DFT results

Formula & Symmetry & System & Theory & Remark & Result & experimental value \\
\hline
Li2ClI & R-3m & -1.2% biaxial strain in the (10-10) plane & LDA & - & lowest zone-center optical phonon frequency (negative if imaginary) 78.45 1/cm; average high-frequency dielectric constant 3.969 & - \\
AgAl3 & P-6m2 & - & LDA & - & density of states within about 0.2 eV of the Fermi energy 0.309 states/eV per atom; ⟨v$_{F}$⟩ 10.75 10⁵ m/s & - \\
SnSi4C5 & Imm2 & +1% biaxial strain in the (001) plane, other dimensions held & PBEsol & without LO-TO splitting & highest Γ-point phonon frequency 840 1/cm & - \\
delta-HAlO$_{2}$ & #58 & - & PBE+D3(BJ) & - & G$_{Hill}$ 161.2 GPa; polycrystalline Young's modulus (Hill) 387.6 GPa; relative energy E$_{rel}$ (reference: Pnma structure) 27.40 meV atom⁻¹ & HAlO2 (Pmn21): shear modulus = 145.2 GPa (single crystal, Brillouin scattering) \\
MgZnO$_{2}$ & #166 & ε_[1$\bar{1}$00] = -1%, uniaxial & PBEsol & - & unit-cell parameter c 14.65 Å; theoretical density 5.319 g/cc; ⟨d$_{NN}$⟩ 2.096 Å; shortest O nearest-neighbour distance 2.088 Å; longest O bond length in the first coordination shell 2.147 Å; mean ε$_{trans}$ 0.276 % & - \\
Ta$_{2}$NbN$_{3}$ & #189 & at p = 4 GPa & PBEsol & - & calculated VBM–CBM gap 0.00 eV & - \\
ZnSe & #129 & (001) plane strained biaxially by -3% & PBE+D3(BJ) & - & static dielectric constant 11.8 & unstrained ZnSe (F-43m): static permittivity = 9.2 (300 K) \\
Ni$_{4}$SiGe & #187 & - & MACE-MPA-0 (machine-learned potential) & - & mean atomic volume 11.4 Å³ per atom & - \\
Cd$_{2}$TiSnO$_{6}$ & #146 & - & PBEsol & - & m$_{e}$* 0.32 m_0 & - \\
rhombohedral BaTiO$_{3}$ & - & (0001) plane strained biaxially by -1% & GLLB-SC & - & m$_{e}$* 1.03 m_0 & BaTiO3 (P4mm): electron mass = 6.5 m_e (n-type) \\
ZnAl & #221 & - & PBE & - & theoretical density 4.693 g/cc; ⟨d$_{NN}$⟩ 2.769 Å; unit cell dimension a 3.197 Å; d$_{min}$(Zn–any atom) 2.769 Å & - \\
RbNaO$_{8}$I$_{2}$ & #160 & - & PBE+D3(BJ) & - & formation energy per atom -0.64 eV/atom & - \\